First-principles data

[optB88-vdW] tetragonal LiMn2InTe4 (space group I-42m): maximum local spin moment = 4.423 Bohr magnetons
[DFT-PBE] ScIn2GaO6 (space group R3), W substituting for In (site 2 of 2), 1 in 8 (remark: doubtful): maximum local spin moment = 1.872 Bohr magnetons
[r2SCAN+rVV10] rhombohedral BiFeO3 (space group R3c): maximum local spin moment = 3.747 Bohr magnetons; vs experiment: ordered moment = 4.11 μB (rhombohedrally distorted perovskite, single crystal, for Fe)
[DFT-PBE] monoclinic K2MnTe2 (space group C2/c): maximum local spin moment = 4.210 Bohr magnetons
[DFT-HSE06] CrOBr, nanosheet: maximum local spin moment = 2.918 Bohr magnetons
[optB86b-vdW] cubic Fe4Co3Pd (space group Im-3m): maximum local spin moment = 2.687 Bohr magnetons
[PBE+D4+U] rhombohedral ZnSiN2 (space group R3m), neutral nitrogen vacancy (VN) (next to 1 Si), 28-atom cell: maximum local spin moment = 0.130 Bohr magnetons
[DFT-PBE] monoclinic Mg2MnB6 (space group C2/m), (001) surface, 18.6 Å film (remark: doubtful: the result may have an error that comes from the set-up or the analysis): maximum local spin moment = 2.612 Bohr magnetons
[DFT-PBE] monoclinic ordered Ge0.75Si0.25 (space group C2/m), manganese incorporated on the silicon sublattice (MnSi), 1 in 12: maximum local spin moment = 3.201 Bohr magnetons
[DFT-r2SCAN] CuZnO2, (110) thin film, about 8 Å thick ({110} on the underlying tetragonal axes), with Mg for the outermost Cu: maximum local spin moment = 0.626 Bohr magnetons
[HSEsol] monoclinic VTaTe4 (space group P2/m): maximum local spin moment = 1.936 Bohr magnetons
[DFT (LDA)] scacchite (MnCl2), nanosheet, 1 layer (remark: not the ground state): maximum local spin moment = 4.301 Bohr magnetons
[DFT-PBE] corundum V2O3 (space group R-3c): maximum local spin moment = 1.054 Bohr magnetons; vs experiment: ordered moment = 1.2 μB (for V)
[PW91] triclinic AlGaO3 (space group P-1), lead incorporated on the aluminum sublattice (PbAl), 1 in 6: maximum local spin moment = 0.190 Bohr magnetons
[DFT-r2SCAN] cubic SrPbNiWO6 (space group F-43m): maximum local spin moment = 1.694 Bohr magnetons
[DFT-PBEsol] rhombohedral ordered KCl0.75Br0.25 (space group R-3m), tellurium incorporated on the bromine sublattice (TeBr), 1 in 4 (remark: doubtful): maximum local spin moment = 0.600 Bohr magnetons
[DFT-PBEsol] monoclinic Li2FeCoO4 (space group C2/m), (010) surface, 5.6 Å film: maximum local spin moment = 3.261 Bohr magnetons
[WC] orthorhombic TiCrO4 (space group Pmn21), (100) surface, 7.3 Å film: maximum local spin moment = 2.422 Bohr magnetons
[DFT (LDA)] PdCrO2 (space group C2/m): maximum local spin moment = 1.987 Bohr magnetons; vs experiment: PdCrO2 (R-3m): ordered moment = 2.2 μB (for Cr, at 2 K, by neutron diffraction, on a single crystal)
[LDA+U] CrMn2O6 (space group Cmce), sheet, 2 layers: maximum local spin moment = 3.034 Bohr magnetons
[HSE03] rhombohedral NiClI (space group R3m), nanosheet, 1 layer: maximum local spin moment = 1.546 Bohr magnetons
[DFT-PBE] Mn3Ge (space group P63/mmc): maximum local spin moment = 1.621 Bohr magnetons; vs experiment: ordered moment = 2.2 μB (for Mn, give or take 0.1, at 10 K, by polarised neutron diffraction, on a single crystal)
[DFT-HSE06] Ca2ZrRuO6 (space group I4/m): maximum local spin moment = 1.168 Bohr magnetons
[DFT (LDA)] monoclinic MnPtS4 (space group P2/m), nanosheet, 1 layer: maximum local spin moment = 2.814 Bohr magnetons